Computed values

When Cs1 Ga1 Se2 in C2/c is calculated with PBEsol, the atomic volume is 33.3 Å3/atom.
When Ge1 S1 Y2 in R-3m is calculated with r2SCAN, the atomic volume is 23.6 Å3/atom.
We ran PET-MAD-S 1.6 (machine-learned potential) on InNbO4 in I41md and found that its atomic volume is 12.3 Å3/atom. Experimentally, InNbO4 (P2/c) has a volume of 11.96 Å³/atom (diffraction).
We ran SevenNet-0 (machine-learned potential) on TaZnAl2 in I-4m2 and found that its atomic volume is 15.7 Å3/atom.
We ran PBEsol on B2 Ba3 O12 Ti3 in P-62m and found that its atomic volume is 12.6 Å3/atom. In experiments on it, the volume is 13.03 Å³/atom (diffraction).
When Cu2 S1 Se3 Sn1 Zn1 in Cm is calculated with HSE06, the atomic volume is 22.6 Å3/atom.
We ran PET-OMat-S (machine-learned potential) on La2Cu2SbP in P-6m2 and found that its atomic volume is 22.5 Å3/atom.
When SbTe5 in P2/m (+2% biaxial strain in the (001) plane) is calculated with PBEsol, the atomic volume is 31.6 Å3/atom.
When fergusonite LaNbO4 in C2/c (+1% biaxial strain in the (010) plane) is calculated with r2SCAN, the atomic volume is 14.2 Å3/atom. As measured, unstrained LaNbO4 (C2/c) has a volume of 13.85 Å³/atom (diffraction).
When Ge1 Hg1 In2 Sr1 in I4mm (biaxial ε∥ = -0.8%, (110) plane) is calculated with mBEEF, the atomic volume is 26.3 Å3/atom.
We ran PBEsol on Mn4 Pt1 Ta1 in F-43m and found that its atomic volume is 12.2 Å3/atom.
When Ge1 Si3 in P-4m2 (biaxial ε∥ = -1.5%, (001) plane) is calculated with WC, the atomic volume is 20.4 Å3/atom.